r2SCAN predicts that BaSr2Ga3Sn3H3 (space group R3) has a formation energy of -0.58 eV/atom. PBEsol predicts that Sc₄ZnCd₃Sn₄ (space group Imm2) has a density of states within about 0.4 eV of the Fermi level of 0.468 states/eV per atom and a highest zone-centre vibration of the computed cell of 213.8 cm⁻¹. r2SCAN predicts that alpha-Pt₂Si (-1% uniaxial strain along [001]) has a mean transverse strain of 0.308 %. r2SCAN+D3(BJ) gives La2Y2PSbBi2 (space group P2/m) a density of states within about 0.4 eV of the Fermi level of 0.152 states/eV per atom and an energy of mixing from La4PSbBi2 and Y4PSbBi2 in the P2/m structure of 24.14 meV/atom. PET-OMAD-S (machine-learned potential) predicts that La₃PSeS (space group C2) has a volume of 26.3 Å³/atom. HSEsol+SOC gives RbKAuAs (space group Ama2) (remark: without LO-TO splitting) a highest zone-center phonon frequency of 221 cm-1. HSE06 predicts that TaNb₃Mo₄ (space group Pmmm) (+1.6% uniaxial strain along [010]) has a calculated band gap of 0.00 eV. r2SCAN gives ZrMoAl₆ (space group P4/mmm) a volume of 16.0 Å³/atom. PET-OMat-S (machine-learned potential) gives Fe6AlGe (space group P4/mmm) a volume of 12.1 Å³/atom. rVV10 gives B6P5N (space group P-62m) a hole mass (harmonic mean over directions) of 0.221 m_e and a highest zone-centre vibration of the computed cell of 1070 cm⁻¹. r2SCAN predicts that CdZn₅Te₆ (space group P-4m2) has a calculated band gap of 1.61 eV. Stillinger-Weber (force field) predicts that Zn4CdS3Te2 (space group P1) has a shear modulus (Hill average) of 32.74 GPa, a Young's modulus (Hill average) of 86.06 GPa, a highest zone-centre vibration of the computed cell of 435.2 cm⁻¹, an energy of mixing from Zn5S3Te2 and Cd5S3Te2 in the C2 structure of 9.889 meV/atom, a Poisson's ratio (Hill average) of 0.315 and a longitudinal speed of sound in a polycrystal of 4.927 km/s. r2SCAN predicts that TiHfSi₂ (space group Pmc2₁) has a density of states within about 0.2 eV of the Fermi level of 0.248 states/eV per atom. PBE0-1/3 predicts that YAgF₄ (space group P4/mmm) (on the lattice of LaAgF4) has a calculated band gap of 6.40 eV. OFR2 gives KRhTe₂ (space group P-3m1) a hole mass (harmonic mean over directions) of 0.693 m_e. PET-OMat-S (machine-learned potential) predicts that Ti₅C₂N₃ (space group P-6m2) has a bulk modulus of 234 GPa. MACE-MPA-0 (machine-learned potential) gives HfNb2Au9 (space group P-3m1) a lowest optical phonon at the zone centre (negative if imaginary) of -42.41 cm⁻¹. PBEsol gives Rh2O3(II)-type Ga₂O₃ (-1% uniaxial strain along [001]) (remark: without LO-TO splitting) a highest zone-center phonon frequency of 720 cm-1. Experiment gives unstrained Ga2O3 (monoclinic beta, C2/m) a highest zone-centre phonon of 766.9 cm⁻¹ (single crystal, 293 K, polarized micro-Raman). PBEsol gives Y₂ScRh₃Ni₃In₃ (space group Imm2) a density of states within about 0.4 eV of the Fermi level of 0.658 states/eV per atom. SevenNet-0 (machine-learned potential) gives NiPtSn₂ (space group P-3m1) a shear modulus (Hill average) of 21.02 GPa, a Young's modulus (Hill average) of 59.47 GPa, an elastic constant C11 of 129.1 GPa, an elastic constant C12 of 107.7 GPa, an elastic constant C13 of 101.7 GPa and an elastic constant C33 of 173.3 GPa. PET-OMat-S (machine-learned potential) gives AgCu₃In₂ (space group P3m1) a lowest optical phonon at the zone centre (negative if imaginary) of 41.65 cm⁻¹. r2SCAN gives Ta₂WMoN₄ (space group Pmm2) a density of states within about 0.2 eV of the Fermi level of 0.387 states/eV per atom. SevenNet-l3i5 (machine-learned potential) predicts that Al2TaAsO8 (space group Cmmm) has a bulk modulus of 198 GPa. LDA predicts that Ag4CdN2 (space group R-3m) has a density of states within about 0.2 eV of the Fermi level of 0.312 states/eV per atom.